First-principles data

Fe2Ga2S5 (P-3m1), +2.4% uniaxial strain along [11-20]
functional: optB86b-vdW
remark: not the ground state
magnetic moment per atom: 0.82 μB per atom

Cu3Au-type CrPt₃
functional: GGA-PBEsol
magnetic moment per atom: 0.65 μB per atom
expt.: saturation moment per atom 0.545 μB (Cu3Au type, 0 K, ordered state)

L12 Ni₃Co (Pm3̄m), +1.6% (001) biaxial strain
functional: r2SCAN+rVV10
remark: doubtful: the cells may be in different spin or electronic states, so their differences needn't come from the stated change
magnetic moment per atom: 1.05 μB per atom
expt.: unstrained Ni3Co (alloy, Fm-3m): saturation moment per atom 0.9625 μB (magnetic induction)

Ba₂SrMn₂O₈ (R3̄m), +0.75% (0001) biaxial strain
functional: GGA-PBEsol
magnetic moment per atom: 0.31 μB per atom

HfTi₂Li₃ (P4/mmm)
functional: optB88-vdW
magnetic moment per atom: 0.24 μB per atom

NiCo₂GeSi₂ (P4mm)
functional: LDA+SOC
magnetic moment per atom: 0.05 μB per atom

VPtS₃Te (P3m1), using the SnPtS₃Te cell parameters
functional: HSE06 hybrid DFT
magnetic moment per atom: 0.23 μB per atom

MgNiO₂ (Pmmm), under uniaxial strain of -3% in the [001] direction
functional: r2SCAN meta-GGA
magnetic moment per atom: 0.00 μB per atom

Co₂AuIn (P4/mmm)
functional: GGA-PBEsol
magnetic moment per atom: 0.50 μB per atom

Co₂Ni₃Ag (P4/mmm)
functional: r2SCAN+SOC
magnetic moment per atom: 0.97 μB per atom

L12 FePt₃, under uniaxial strain of +3% in the [110] direction
functional: r2SCAN meta-GGA
remark: not the ground state
magnetic moment per atom: 1.18 μB per atom
expt.: unstrained FePt3 (disordered fcc, Fm-3m): saturation moment per atom 1 μB (disordered by cold working, low temperature)

MnGe (manganese monogermanide) (P6/mmm), using the MnSn cell parameters
functional: HSE06 hybrid DFT
magnetic moment per atom: 2.08 μB per atom
expt.: unstrained MnGe (B20, P213): saturation moment per atom 0.95 μB (in a saturating field, 5 K, approximate; field-induced technical saturation above about 13 T, helimagnet, magnetization curves)

Hf₆Mn₃NiIr₂ (Immm)
functional: DFT-LDA
magnetic moment per atom: 0.00 μB per atom

CrFe₄ (I4/mmm)
functional: SCAN
remark: doubtful
magnetic moment per atom: 1.61 μB per atom

La₂CrMoO₈ (C2), under uniaxial strain of +2% in the [001] direction
functional: TM
magnetic moment per atom: 0.17 μB per atom

CoTe (cobalt monotelluride) (P6₃/mmc), using the CrTe cell parameters
functional: r2SCAN+SOC
magnetic moment per atom: 0.97 μB per atom